Computed values

hexagonal La2O3 (P-3m1) was studied in vdW-DF3-opt2, where its heat of formation equals -3.6 eV per atom. Experiment gives it a formation enthalpy of -1793 kJ/mol (298 K, combustion calorimetry).
Pb3(B3O7)(NO3) (Pnma) was studied in optB88-vdW, where its volume equals 14 Å3/atom. In the lab, it shows a volume of 13.46 Å³/atom (293 K, diffraction).
O'3-NaNiO2 (C2/m) was studied in vdW-DF-cx, where its calculated band gap Eg equals 0.0 eV.
Within B3LYP, Fe7C3 (Pnma) (remark: it relaxed far from the starting structure; in its own antiferromagnetic order) is found to have a magnetic moment per atom of 0.0 μB per atom.
Within BLYP, cubic Cs2AgBiCl6 is found to have a G (polycrystalline average) of 5.71 GPa, an orientation-averaged Young's modulus of 15.6 GPa, an isotropic Poisson ratio ν of 0.364, a C11 of 24.9 GPa, a C12 of 16.2 GPa and a C13 of 16.2 GPa. Experimentally, it has a C11 of 42.8 GPa (single crystal, 293 K, Brillouin light scattering) and a C12 of 21.2 GPa (single crystal, 293 K, Brillouin light scattering).
RbPb2Br5 (I4/mcm) was studied in r2SCAN0, where its volume equals 33 Å3/atom. In experiments on it, the volume is 32.05 Å³/atom (diffraction).
Cs2KMnF6 (Fm-3m) was studied in SCAN, where its magnetic moment per atom equals 0.4 μB per atom.
MnP-type NiSi was studied in r2SCAN, where its volume equals 12 Å3/atom. In the lab, NiSi (Pnma) shows a volume of 12.15 Å³/atom (diffraction).
Within r2SCAN, CaAl4O7 (C2/c) is found to have an E_coh of 6.34 eV per atom.
Within vdW-DF3-opt2, Mo5Ge3 (P63/mcm) is found to have a volume of 15 Å3/atom.
CaTi2O4-type MgCr2O4 was studied in B3LYP, where its B0 equals 192 GPa. In experiments on it, the bulk modulus is 185.4 GPa (with its pressure derivative fixed at 4, by x-ray diffraction under pressure).
SmScO3 (Pnma) was studied in r2SCAN+rVV10, where its volume equals 13 Å3/atom. As measured, it has a volume of 12.70 Å³/atom (diffraction).
LaPdBi (F-43m) was studied in AM05, where its volume equals 27 Å3/atom.
L21 Ni2VGa was studied in MS2, where its volume equals 12 Å3/atom. Experimentally, it has a volume of 12.23 Å³/atom (diffraction).
Within vdW-DF3-opt2, Re2C (P63/mmc) is found to have a G (polycrystalline average) of 272 GPa, an orientation-averaged Young's modulus of 668 GPa, an isotropic Poisson ratio ν of 0.231, a C11 of 740 GPa, a C12 of 231 GPa and a C13 of 211 GPa.
SrB6 (Pm-3m) was studied in vdW-DF-cx, where its a-axis lattice constant equals 4.188 Å. Experimentally, SrB6 (Pm-3m) has a = 4.19 Å (cubic hexaboride).